## sodium platinum aluminum oxide NaPtAlO$_4$ (Imma, no. 74)
r2SCAN results
bulk modulus K: 151 GPa

## Th$_4$CN$_3$ (Pm$\bar{3}$m, no. 221)
r2SCAN results
cell volume per atom: 17.8 Å³/atom

## sodium dysprosium sulfide NaDyS$_2$ (R$\bar{3}$m, no. 166), (10$\bar{1}$4) surface
r2SCAN+rVV10 results
remark: 4f levels left out
valence band maximum below the vacuum level: 5.42 eV

## indium sulfide In$_4$S$_3$ (C2/m, no. 12), temperature: 300
Boltzmann equation in r2SCAN results
mean ratio of phonon line width to phonon frequency at 300 K (DFT-BTE, r2SCAN): 8.60 %

## hafnium oxide Hf$_8$O$_{15}$ (Imm2, no. 44)
r2SCAN with independent particles and G0W0's gap results
ν$_d$: 11.2
polarization anisotropy of the absorption onset: 0.49 eV
ion-clamped dielectric constant within the independent-particle approximation (IPA): 4.97
theoretical maximum solar cell efficiency for a film 500 nm thick: 6.9 %
optical absorption coefficient α at 230 nm: 51.98 per μm

## Cu2FeO2(BO3) (P21/c)
r2SCAN+U results
cell volume per atom: 9.8 Å³/atom

## MgP$_4$Te (Pc, no. 7), gap: HSE06, wavelength: 589, thickness: 500
r2SCAN+rVV10 with independent particles and HSE06's gap, where absorption reaches 1 per μm results
optical absorption edge taken at α = 1 μm⁻¹: 0.78 eV

## NbMo2Al (Cmmm)
r2SCAN results
cell volume per atom: 15.9 Å³/atom

## LiMnScTi$_3$O$_8$ (R3m, no. 160)
r2SCAN results
highest magnetic moment on any atom: 3.98 μ_B
spontaneous magnetization: 0.00 T

## yttrium magnesium aluminum carbide YMg$_7$Al$_{13}$C$_{14}$ (P1, no. 1)
r2SCANh results
formation energy: -0.20 eV per atom

## GeIrTe (P2$_1$3, no. 198)
r2SCAN+rVV10 results
D$_{calc}$: 10.86 g/cc
formation energy with respect to competing phases: 247 meV per atom
atomization energy per atom: 4.90 eV per atom
electronic density of states at the Fermi level N(E$_F$): 0.83 per eV per atom

## LiGa$_2$AsS$_2$ (I$\bar{4}$m2, no. 119)
r2SCAN results
net spin moment: 0.00 Bohr magnetons per atom

## YScO$_3$ (yttrium scandate) (P6$_3$cm, no. 185)
r2SCAN results
cell volume per atom: 13.4 Å³/atom

## CaPb4Se5 (R-3m)
HSE06 results
calculated minimum direct energy gap: 1.05 eV

## NaCa2Nb3N6 (C2/m)
r2SCAN results
formation energy: -1.25 eV per atom

## brucite magnesium hydroxide
r2SCAN+rVV10 results
calculated band-gap energy: 5.25 eV

## radium indium oxide RaInO$_3$ (Pm$\bar{3}$m, no. 221)
r2SCAN results
cell volume per atom: 15.7 Å³/atom

## Ge$_2$As$_2$S$_7$ (P$\bar{1}$, no. 2)
r2SCAN results
shear modulus: 8 GPa
Young modulus: 19 GPa

## WO$_3$ (tungsten trioxide) (Fd$\bar{3}$m, no. 227)
r2SCAN results
shear modulus: 111 GPa
Young modulus: 262 GPa

## intermetallic LaNiGa$_2$ (I4$_1$/amd, no. 141)
r2SCAN results
formation energy: -0.67 eV per atom

## C$_{17}$H$_{50}$Br (P1, no. 1), wavelength: 633, thickness: 10
r2SCAN results
ΔR between polarizations at 633 nm: 72 points

## zirconium niobium carbide ZrNbC$_2$ (P4/mmm, no. 123)
r2SCAN results
bulk modulus K: 266 GPa

## potassium ruthenium oxide KRuO$_3$ (Pm$\bar{3}$m, no. 221)
r2SCAN results
D$_{calc}$: 5.35 g/cc
formation energy with respect to competing phases: 69 meV per atom
atomization energy per atom: 4.50 eV per atom

## Ti2AlGe3 (Amm2)
r2SCAN results
bulk modulus K: 120 GPa

## cobalt nickel silicide CoNiSi$_4$ (I4$_1$/amd, no. 141)
r2SCAN results
net spin moment: 0.00 Bohr magnetons per atom

## copper beryllium oxide Cu$_2$BeO$_3$ (Pmmn, no. 59)
derived from displacements and Berry phases for the dielectric response (r2SCAN+U+rVV10) results
lowest polar phonon frequency: 226 1/cm

## NbTe$_3$Br (C2/c, no. 15), temperature: 600, bands: hse06, carriers: electrons, doping: 19
perturbation theory (r2SCAN) results
clamped-ion permittivity ε$_∞$ used for AMSET transport calculations: 10.5

## gadolinium lutetium oxide GdLu$_3$O$_6$ (Ia$\bar{3}$, no. 206)
r2SCAN results
shear modulus: 70 GPa
Young modulus: 184 GPa

## Nb$_2$SiTe$_4$ (P2$_1$/c, no. 14), temperature: 300
r2SCAN+rVV10 results
κ$_{ph}$ ∥ c (300 K, BTE, r2SCAN): 18.67 W/m-K

## ordered Mg$_{0.5}$Zn$_{0.5}$O (P$\bar{6}$m2, no. 187)
HSE06 results
calculated band-gap energy: 2.99 eV
observed: Mg0.5Zn0.5O (alloy): band gap = 4.5 eV (film)

## LiVO$_3$ (lithium metavanadate) (P2$_1$/c, no. 14)
r2SCAN results
D$_{calc}$: 2.99 g/cc
formation energy with respect to competing phases: -5 meV per atom
atomization energy per atom: 5.48 eV per atom
observed: LiVO3 (monoclinic, C2/c): density = 3.0005 g/cm³

## lithium indium phosphide Li$_3$InP$_2$ (I$\bar{4}$2d, no. 122)
HSE06 results
calculated minimum direct energy gap: 2.05 eV
calculated E$_g$^SOC: 2.03 eV
D$_{calc}$: 3.06 g/cc
formation energy with respect to competing phases: -42 meV per atom
observed: Li3InP2 (I41/acd): band gap = 1.99 eV (powder, UV-Vis reflectance)